When ScAuSi [F-43m, #216] is calculated with PET-OMAD-S (machine-learned potential), the shear modulus (Hill average) is 44.31 GPa, the Young's modulus (Hill average) is 118.7 GPa, the elastic constant C11 is 161.0 GPa, the elastic constant C12 is 103.5 GPa, the elastic constant C44 is 59.20 GPa and the Poisson's ratio (Hill average) is 0.339. When ZrSiC2 [R3m, #160] is calculated with r2SCAN (remark: doubtful: it includes the strain energy of another functional's geometry), the energy of formation is -0.10 eV/atom. When InBAs2 [R3m, #160] (lattice parameters set to GaBAs2 values) is calculated with PBEsol, the mean distance to the nearest neighbour is 2.142 Å and the mean distance from the In site to its 4 nearest neighbours is 2.444 Å. When H-phase Ti2CS (pressurized to 2.5 GPa) is calculated with LDA, the volume is 11.7 Å³/atom. When Ti2CS (P63/mmc) at ambient pressure is measured, the volume is 12.49 Å³/atom (diffraction). When GaAlP2 [P-4m2] is calculated with PBEsol (remark: without LO-TO splitting), the top optical phonon is 436 cm-1. We ran PBEsol on antifluorite potassium sulfide (pressurized to 6 GPa) and found that its bulk modulus is 45 GPa. We ran PBEsol on metacinnabar (mercury sulfide) and found that its shear modulus (Hill average) is 15.55 GPa, its Young's modulus (Hill average) is 42.95 GPa, its elastic constant C11 is 70.88 GPa, its elastic constant C12 is 54.82 GPa, its elastic constant C44 is 24.16 GPa and its Poisson's ratio (Hill average) is 0.381. Experimentally, it has a C11 of 81.3 GPa (cubic), a C12 of 62.2 GPa (cubic) and a C44 of 26.4 GPa (cubic). When zinc-blende gallium phosphide [F-43m, #216] is calculated with PBEsol+D3(BJ), the computed band gap is 1.53 eV. Measurements on GaP (F-43m) find a band gap of 2.26 eV (approximate).